Simulation summary

## CdZnGe$_{2}$O$_{6}$ in R3
revPBE results
atomic volume: 11 Å3/atom

## GeSi$_{13}$ in R3m, -1% uniaxial strain along [1-100]
Tersoff (force field) results
atomic volume: 20 Å3/atom

## Zr2CrSi6 in C222
MACE-MPA-0 (machine-learned potential) results
atomic volume: 15 Å3/atom

## Fe$_{2}$CoPd$_{5}$ in P4/mmm, -0.75% biaxial strain in the (100) plane
EAM (force field) results
atomic volume: 14 Å3/atom

## WMo$_{3}$Te$_{8}$ in Imm2, at 1.5 GPa
r2SCAN+rVV10 results
atomic volume: 25 Å3/atom

## TaNbCo$_{4}$ in R-3m, -1% uniaxial strain along [1-100]
PBEsol results
atomic volume: 12 Å3/atom

## GaAlN$_{2}$ in Pmc2$_{1}$
r2SCAN results
atomic volume: 11 Å3/atom

## PtNi$_{3}$GeSi$_{3}$ in Pm, at 3 GPa
PET-OMat-S (machine-learned potential) results
atomic volume: 13 Å3/atom

## InGa$_{4}$Sb$_{5}$ in R3m, -0.5% uniaxial strain along [0001]
PBEsol results
atomic volume: 30 Å3/atom

## GeSiO$_{4}$ in Pmmm
PBEsol results
atomic volume: 9 Å3/atom

## Cu$_{5}$FeSe$_{6}$ in P3m1
PET-OMat-S (machine-learned potential) results
atomic volume: 20 Å3/atom

## CdTiH$_{3}$F$_{3}$ in Pmmm, -1.2% uniaxial strain along [010]
PBEsol results
atomic volume: 15 Å3/atom

## CaSrZr2O6 in Cmmm
SevenNet-0+D3(BJ) (machine-learned potential) results
atomic volume: 14 Å3/atom

## Sb8Te9 in R-3m, +1% uniaxial strain along [11-20]
revPBE+D3(BJ) results
atomic volume: 31 Å3/atom
lab value: unstrained Sb8Te9 (R-3m): volume 31.85 Å³/atom (293 K, diffraction)

## Hf$_{2}$ZrGeO$_{8}$ in Amm2
MACE-MPA-0 (machine-learned potential) results
atomic volume: 11 Å3/atom

## SiSn in I-4m2
PBE results
atomic volume: 22 Å3/atom

## Ca3SnI8 in P3m1, +0.5% biaxial strain in the (0001) plane
rev-vdW-DF2 results
atomic volume: 41 Å3/atom

## NaYS$_{2}$ (sodium yttrium sulfide) in R-3m
PBEsol results
atomic volume: 22 Å3/atom
lab value: volume 22.49 Å³/atom (302 K, diffraction)

## Re2CoB2 in P4/mbm
r2SCAN results
atomic volume: 10 Å3/atom

## Pb$_{2}$HfSnO$_{6}$ in I4mm
SevenNet-l3i5 (machine-learned potential) results
atomic volume: 14 Å3/atom

## RuNiSnSi in Pmn2$_{1}$, +0.8% biaxial strain in the (100) plane
PET-MAD-S 1.6 (machine-learned potential) results
atomic volume: 16 Å3/atom

## Pb$_{2}$SnSe$_{3}$ in P-3m1, at 1 GPa
PBE results
atomic volume: 29 Å3/atom

## BiSbS$_{3}$ in Cm
PBE+D3(BJ) results
atomic volume: 24 Å3/atom

## In$_{4}$AlP$_{5}$ in Imm2, at 6 GPa
MACE-MPA-0 (machine-learned potential) results
atomic volume: 24 Å3/atom